compound & symmetry & system & theory & V/N [A^3/atom] & lab value \\
\hline
Sc$_3$Al$_2$N$_5$ & R$\bar{3}$m & biaxial ε$_∥$ = -1.2%, (0001) plane & PET-OMAD-S+D3(BJ) (machine-learned potential) & 10 & - \\
Ni$_3$Cu$_3$Sn$_2$ & Amm2 & biaxial ε$_∥$ = +1.2%, (100) plane & MACE-MPA-0 (machine-learned potential) & 14 & - \\
K$_2$PdC$_2$ & P$\bar{3}$m1 & biaxial ε$_∥$ = -2.25%, (10$\bar{1}$0) plane & DFT (PBE) & 24 & - \\
SbAlN$_2$ & Cm & - & PET-OMAD-S (machine-learned potential) & 15 & - \\
LaNiCoGe$_2$ & I$\bar{4}$m2 & - & DFT (PBEsol) & 17 & - \\
Ge$_5$Se$_4$Te & C2/m & - & LAK & 26 & - \\
AuScTi2O6 & Pmm2 & - & SevenNet-0 (machine-learned potential) & 13 & - \\
WSi$_2$ & P6/mmm & - & r2SCAN meta-GGA & 14 & WSi2 (I4/mmm): volume = 13.48 Å³/atom (diffraction) \\
WZ GaAs & - & biaxial ε$_∥$ = +1.5%, (0001) plane & GFN1-xTB (tight binding) & 25 & unstrained GaAs (F-43m): volume = 22.59 Å³/atom (diffraction) \\
KLiTe$_2$ & P6$_3$/mmc & at 1 gigapascals & PBE+D4 & 32 & - \\
InLiO & P-42m & - & r2SCAN meta-GGA & 16 & - \\
Pb$_2$ZrTiO$_6$ & Amm2 & - & DFT (PBEsol) & 13 & - \\